First-principles data

Q: What does GGA-PBEsol give for hexagonal Ge2 Ti1 in P6222?
A: The average volume per atom is 15 Å^3/atom.
Measurements on Ge2 Ti1 (Fddd) find a volume of 15.97 Å³/atom (diffraction).

Task: estimate the r²SCAN result for tetragonal O2 Pb1 Zr2 in I4/mmm.
Answer: average volume per atom 16 Å^3/atom

Task: estimate the r²SCAN result for monoclinic O3 Ti1 Zn1 in C2/m.
Answer: average volume per atom 11 Å^3/atom

Task: estimate the r²SCAN+rVV10 result for Ho4Sb3 in I-43d.
Answer: average volume per atom 27 Å^3/atom
As measured, it has a volume of 26.67 Å³/atom (diffraction).

Task: estimate the r²SCAN result for Ti2VTc in Fm-3m.
Answer: average volume per atom 15 Å^3/atom

Q: What does HSE06+D3 give for GaTeBr in Cmc21?
A: The average volume per atom is 30 Å^3/atom.

Q: What does r²SCAN+rVV10 give for InSn3As in Pmn21?
A: The average volume per atom is 32 Å^3/atom.

Task: estimate the r²SCAN result for LiFe3AlSi3N8 in P-4.
Answer: average volume per atom 10 Å^3/atom